Calculated properties

We ran PBEsol on monoclinic Mg₂CrTaN₄ (magnesium chromium tantalum nitride) (P2/m) (uniaxial strain ε = -1.5% along [100]) and found that its maximum local spin moment is 2.383 μ_B, its elastic strain energy is 2.978 meV atom⁻¹ and its uniaxial stress (+ tensile, − compressive) is -6.344 GPa.
We ran HSE06 on LiCa2RuO6 (I4/m) (remark: doubtful: the cells may differ in a second way, such as a distortion that only some of them made, so their differences needn't come from the stated change) and found that its maximum local spin moment is 0.662 μ_B.
When orthorhombic ZrCrSb (zirconium chromium antimonide) (Pnma) (+1.6% strain along [010], no Poisson relaxation) is calculated with HSE06, the maximum local spin moment is 3.689 μ_B.
We ran LDA on trigonal InZnVF₆ (indium zinc vanadium fluoride) (P312) (spin-polarized, FM) and found that its maximum local spin moment is 1.838 μ_B.
When tetragonal Na₂MnSnS₄ (sodium manganese tin sulfide) (I4̄) (lattice parameters set to Na₂MnSnSe₄ values) is calculated with r2SCAN, the maximum local spin moment is 4.409 μ_B and the median of the energy distribution of optical transitions is 5.946 eV.
Measurements on unstrained Mn2N (ξ-Fe2N type, Pbcn) find an ordered moment of 1.4 μB (for Mn, 230 K, neutron diffraction). When orthorhombic dimanganese nitride (Pnnm) ((001) biaxial strain, ε = +1%) is calculated with HSE06, the maximum local spin moment is 3.328 μ_B.
As measured, La2NiO4 (phase not stated) has an ordered moment of 1.68 μB (for Ni, neutron diffraction). When tetragonal La₂NiO₄ (lanthanum nickel oxide) (I4/mmm) is calculated with PBEsol, the maximum local spin moment is 1.196 μ_B.
When CaCr4Au (P21/m) is calculated with PBE, the maximum local spin moment is 1.700 μ_B.
We ran BEEF-vdW on FeOCl (P2/c) and found that its maximum local spin moment is 3.721 μ_B.
When rhombohedral GaCoF₆ (gallium cobalt fluoride) (R3̄) (lattice parameters set to CrCoF₆ values) is calculated with r2SCAN+rVV10, the maximum local spin moment is 3.215 μ_B.
When Chevrel-phase UMo₆S₈ ((101̄0) biaxial strain, ε = +2%) is calculated with PBEsol+D3(BJ)-ATM (remark: doubtful: the result may have an error that comes from the set-up or the analysis), the maximum local spin moment is 2.045 μ_B.
We ran PBEsol on trigonal RuIr₂Co₂ intermetallic (P3̄m1) (magnetic ordering: 120° spiral) and found that its maximum local spin moment is 1.038 μ_B and its density of states within about 0.4 eV of the Fermi energy is 1.501 states/eV per atom.
When monoclinic Na₃Mn₂BiO₆ (sodium manganese bismuth oxide) (C2/m) (pressurized to 10 GPa) is calculated with r2SCAN-L, the maximum local spin moment is 3.507 μ_B.
When FeF3 (Fd-3m) is measured, the ordered moment is 3.32 μB (for Fe, by neutron scattering). We ran OFR2 on ReO3-type iron(III) fluoride (Pm3̄m) (parallel spin alignment) and found that its maximum local spin moment is 4.240 μ_B.
We ran LDA on monoclinic C₁₄H₂₄N₂NiO₁₅P₄ (C2/c) ((001) biaxial strain, ε = -2%) and found that its maximum local spin moment is 1.530 μ_B.
When cubic MnZnGa₄O₈ (manganese zinc gallium oxide) (F4̄3m) ((111) biaxial strain, ε = +2%) is calculated with r2SCAN, the maximum local spin moment is 4.474 μ_B, the elastic strain energy is 9.069 meV atom⁻¹ and the mean in-plane normal stress in the tension-positive convention is 6.865 GPa.
We ran HSE06 on monoclinic NaCuMnSe₂ (sodium copper manganese selenide) (Cm) ((001) biaxial strain, ε = +1.6%) and found that its maximum local spin moment is 4.401 μ_B.
We ran HSE06 on monoclinic MgMn₂Hg₂Te₅ (magnesium manganese mercury telluride) (Cm) (AFM, alternating (010) planes) and found that its maximum local spin moment is 4.476 μ_B.
When monoclinic GdHO₂ (P2₁/m) is calculated with r2SCAN, the maximum local spin moment is 6.753 μ_B.
When trigonal BaNiO₂ (barium nickel oxide) (P3₁21) (collinear up-up-down state) is calculated with HSE06, the maximum local spin moment is 1.643 μ_B.
We ran TASK on rhombohedral ScCr₂AlO₆ (scandium chromium aluminum oxide) (R3) and found that its maximum local spin moment is 3.075 μ_B.
When trigonal CsScMnI₆ (cesium scandium manganese iodide) (P312) is calculated with MGGAC, the maximum local spin moment is 4.516 μ_B.
We ran HLE17 on tetragonal Rb₂VF₄ (rubidium vanadium fluoride) (I4/mmm) (collinear up-up-down state) and found that its maximum local spin moment is 2.787 μ_B.
We ran PBEsol+SOC on rhombohedral CaLa₂MnO₆ (calcium lanthanum manganese oxide) (R3̄) and found that its maximum local spin moment is 2.680 μ_B and its max. abs. orbital moment on a single atom is 0.023 μ_B.
When monoclinic Gd₂Mn₂O₇ (gadolinium manganese oxide) (C2/m) (uniaxial strain ε = -1.2% along [100]) is calculated with HSE06, the maximum local spin moment is 6.865 μ_B.
We ran PBEsol on hexagonal H₄MnNBr₃ (P6₃) (lattice parameters set to H₄FeNBr₃ values) and found that its maximum local spin moment is 4.344 μ_B.
When rhombohedral TiNb₂MoO₆ (titanium niobium molybdenum oxide) (R3) (lattice parameters set to TiV₂MoO₆ values) is calculated with HSE06, the maximum local spin moment is 0.884 μ_B.
We ran AM05 on rhombohedral SrFeBi₂O₆ (strontium iron bismuth oxide) (R3) (parallel spin alignment) and found that its maximum local spin moment is 3.532 μ_B.
We ran optB88-vdW on triclinic C₆H₈Cl₆Cu₂N₄ (P1̄) ((001) biaxial strain, ε = -2.4%) (remark: not the ground state) and found that its maximum local spin moment is 0.493 μ_B.
We ran LDA on trigonal RbMgCrCl₆ (rubidium magnesium chromium chloride) (P312) (spin-polarized, FM) and found that its maximum local spin moment is 2.695 μ_B.
In the lab, unstrained Ba2LaRuO6 (P-1) shows an ordered moment of 1.96 μB (powder, for Ru, neutron diffraction). When rhombohedral Ba₂LaRuO₆ (barium lanthanum ruthenium oxide) (R3̄) (+1.6% strain along [11̄00], no Poisson relaxation) is calculated with TASK, the maximum local spin moment is 2.184 μ_B.
We ran PBEsol on orthorhombic vanadium monotelluride (Cmcm) and found that its maximum local spin moment is 1.856 μ_B.